* rock-salt LiCl, biaxial ε∥ = +3%, (110) plane: GW (G₀W₀@PBEsol) calculated smallest direct gap 8.602 eV [observed: unstrained LiCl (rock-salt, Fm-3m): band gap 9.5 eV (approximate)]
* NbFeBa2O6 [P4/mmm], biaxial ε∥ = -3%, (001) plane: DFT (PBEsol) (remark: not the ground state) net magnetic moment 0.37 μB per atom
* HfO2 [Pbcn]: DFT (PBEsol) density 9.691 g/cm³, mean distance to the nearest neighbour 2.028 Å, lattice constant a 4.882 Å, lattice constant b 5.696 Å, lattice constant c 5.188 Å, mean distance from the Hf site to its 6 nearest neighbours 2.081 Å [observed: HfO2 (phase not stated): density 10.108 g/cm³ (X-ray diffraction)]
* ordered BaZr0.5Ti0.5O3 [P4/mmm], at 2 GPa: PET-OMat-S (machine-learned potential) volume 14.0 Å³ per atom
* FeNiLi2F7 [Imma]: PBE+U volume 12.0 Å³ per atom
* HfLaNO2 [Imma]: PW91 calculated smallest direct gap 2.223 eV [observed: HfLaNO2 (Pnma): band gap 3.35 eV]
* H4NF [P63mc]: r²SCAN+D4 bulk modulus 31 GPa
* ordered WS1.5Te0.5 [Pmc2_1], -2.4% uniaxial strain parallel to [100]: DFT (PBE) (remark: doubtful) mean electron effective mass 0.48 electron masses
* K3CrF7 [P4/mbm], spins ferromagnetic: vdW-DF2 largest spin moment on one atom 1.815 μB
* BiSbSe2Te, free-standing 2D crystal, +1% equibiaxial in-plane strain: HSE06@PBE calculated smallest direct gap 1.609 eV
* lonsdaleite Ge, biaxial ε∥ = +2.4%, (0001) plane: LAK volume 25.4 Å³ per atom [observed: unstrained Ge (Fd-3m): volume 22.64 Å³/atom (298 K, diffraction)]
* In2SbBi [P2_1/m], biaxial ε∥ = +0.8%, (001) plane: DFT (PBEsol) longest distance from Bi to its first shell of neighbours 3.104 Å, strain normal to the (001) plane -0.798 %
* NaLi5Bi2 [P3m1]: DFT-LDA lowest optical phonon at the zone centre (negative if imaginary) 38.71 cm⁻¹
* MnZnNa2O4 [P-6m2]: SevenNet-l3i5 (machine-learned potential) (remark: without LO-TO splitting) highest zone-center phonon frequency 447 cm⁻¹
* InGa2B3P6 [P3m1]: DFT-LDA density of states within about 0.4 eV of the Fermi level 0.276 states/eV per atom
* FeMo [P4/mmm]: DFT (PBE) lattice constant a 2.755 Å, lattice constant c 10.77 Å, density 9.248 g/cm³, mean distance to the nearest neighbour 2.541 Å [observed: FeMo (P42/mnm): density 9 g/cm³]
* Sc2O2S [I4/mmm]: DFT (PBE) lowest optical phonon at the zone centre (negative if imaginary) -90.95 cm⁻¹
* ordered Mg0.5Zn0.5O [Cm]: PET-MAD-S 1.6 (machine-learned potential) volume 11.8 Å³ per atom
* zinc-blende ZnS: PET-MAD-S 1.6 (machine-learned potential) bulk modulus 75 GPa [observed: bulk modulus 78 GPa (cubic, polycrystal, 293 K)]
* MoTiHfS6, free-standing 2D crystal: hybrid DFT (HSE06) net magnetic moment 0.24 μB per atom
* ordered Ga0.25Al0.75P0.75As0.25 [R3m], +1.2% uniaxial strain parallel to [0001]: r²SCAN+D3(BJ) mean electron effective mass 0.34 electron masses
* ordered W0.75Mo0.25S1.75Te0.25, free-standing 2D crystal, +1.2% equibiaxial in-plane strain: PW91 (remark: doubtful) electron affinity 3.95 eV
* NiPtCo [Imm2], biaxial ε∥ = -2%, (001) plane: EAM (force field) energy relative to the unstrained cell 8.207 meV/atom, mean in-plane stress, positive in tension -5.476 GPa
* HfSiO4 [I-4m2], biaxial ε∥ = -1.5%, (001) plane: HSE06@PBE calculated band gap 5.77 eV [observed: unstrained HfSiO4 (amorphous): band gap 6.0 eV]